Computed values

With PBEsol, we obtain for Ba$_2$PbZr$_2$O$_7$ (I4/mmm, #139) (under an applied pressure of 10 GPa) a theoretical smallest direct gap of 3.537 eV. Calculations on TaPdCuIn (F-43m) with vdW-DF-cx yield a formation energy of -0.06 eV per atom. Calculations on Fe$_3$Al$_2$Si (P$\bar{3}$m1, #164) with SevenNet-l3i5 (machine-learned potential) yield a volume of 11.2 Å³ per atom. Calculations on CsMnBr3 (P63/mmc) (-1% biaxial strain in the (0001) plane) with r2SCAN (remark: not the ground state) yield a volume of 32.8 Å³ per atom. Experiment gives unstrained CsMnBr3 (P63/mmc) a volume of 32.76 Å³/atom (diffraction). Calculations on Cu$_7$Ag (Fm$\bar{3}$m, #225) with BEEF-vdW (remark: without LO-TO splitting) yield a highest zone-center phonon frequency of 237 cm⁻¹. Calculations on HfRuFeGe (F-43m) with r2SCAN yield an onset of strong absorption (10 per μm) of 1.183 eV, a reflectance at 589 nm of 53.82 %, an extinction coefficient at 589 nm of 2.406 and a refractive index at 193 nm of 1.741. Calculations on SnPtSe$_4$ (Imma, #74) with PET-OMat-S (machine-learned potential) yield a shear modulus (Hill average) of 24.18 GPa, a Young's modulus (Hill average) of 58.93 GPa, a Poisson's ratio (Hill average) of 0.219, a longitudinal speed of sound in a polycrystal of 3.192 km/s, a transverse speed of sound in a polycrystal of 1.916 km/s and an elastic Debye temperature of 211.8 K. Calculations on WTiSe$_3$Te (P$\bar{3}$m1, #164) with r2SCAN+rVV10 yield a formation energy of -0.74 eV per atom. Calculations on LiBGeO$_4$ (I$\bar{4}$, #82) (+1% equibiaxial strain in (110)) with GW (G₀W₀@PBE) yield a theoretical band gap of 7.44 eV. Calculations on HfVO4 (C2/m) (+2.4% biaxial strain in the (001) plane) with optB88-vdW yield a net magnetic moment of 0.17 μB per atom. Calculations on MgCd2Hg2S5 (R3m) with r2SCAN yield a hole mass (harmonic mean over directions) of 0.289 m_e. With SG4, we obtain for CuSiP2 (I-42d) a density of states within about 0.2 eV of the Fermi level of 0.530 states/eV per atom. With optB88-vdW, we obtain for MoCo (Pnma) a density of states within about 0.2 eV of the Fermi level of 1.170 states/eV per atom. With r2SCAN, we obtain for ordered Sn$_2$ZnS$_{1.5}$Se$_{1.5}$ (C2/m, #12) (under an applied pressure of 6 GPa) a lattice constant a of 20.49 Å, a lattice constant b of 3.897 Å, a lattice constant c of 6.763 Å, a density of 6.116 g/cm³, a mean distance to the nearest neighbour of 2.704 Å and a shortest distance from S to its first shell of neighbours of 2.513 Å. Calculations on WIrNi2Ge2 (P4mm) with PBEsol yield a formation energy of -0.05 eV per atom. Calculations on BeCu$_2$SiSe$_4$ (Pmm2, #25) with B1WC (remark: doubtful: it includes the strain energy of another functional's geometry) yield an energy relative to the I-42m order of 40.08 meV/atom. With r2SCAN+D3(BJ), we obtain for ZrSnTe$_4$ (Cmc2$_1$, #36) (+2.25% [010] uniaxial strain, lateral dimensions fixed) an energy relative to the unstrained cell of 1.200 meV/atom and a uniaxial stress, positive in tension of 0.540 GPa. Calculations on CdSnMg$_2$Te$_4$ (I$\bar{4}$, #82) with PBEsol yield a density of 4.521 g/cm³, a mean distance to the nearest neighbour of 2.829 Å, a lattice constant a of 6.617 Å, a lattice constant c of 13.26 Å and a mean distance from the Mg site to its 4 nearest neighbours of 2.795 Å. With PBEsol, we obtain for Ag$_2$Co$_2$TeO$_6$ (C2/m, #12) a volume of 13.5 Å³ per atom. With r2SCAN, we obtain for ordered Ba$_{1.5}$Sr$_{1.5}$Sn$_{0.5}$Ge$_{1.5}$Pb (C2, #5) a density of states within about 0.4 eV of the Fermi level of 0.369 states/eV per atom, a shear modulus (Hill average) of 21.42 GPa, a Young's modulus (Hill average) of 52.79 GPa, a Poisson's ratio (Hill average) of 0.233, a longitudinal speed of sound in a polycrystal of 3.300 km/s and a transverse speed of sound in a polycrystal of 1.948 km/s. With HSE06, we obtain for Ag3Zn (Fm-3m) a theoretical band gap of 0.00 eV. With PET-MAD-S 1.6 (machine-learned potential), we obtain for CaMg$_3$Ti$_4$N$_8$ (P1, #1) a shear modulus (Hill average) of 45.79 GPa, a Young's modulus (Hill average) of 122.0 GPa, a Poisson's ratio (Hill average) of 0.332, a longitudinal speed of sound in a polycrystal of 7.374 km/s, a transverse speed of sound in a polycrystal of 3.701 km/s and an elastic Debye temperature of 526.5 K. With LDA+SOC, we obtain for MgAu$_2$CoC (P4/mmm, #123) a theoretical band gap of 0.00 eV. Calculations on Sr$_2$Sc$_2$O$_5$ (P4/mmm, #123) (uniaxial strain ε = -1% along [100]) with rigid-ion Morse (force field) yield a volume of 14.8 Å³ per atom.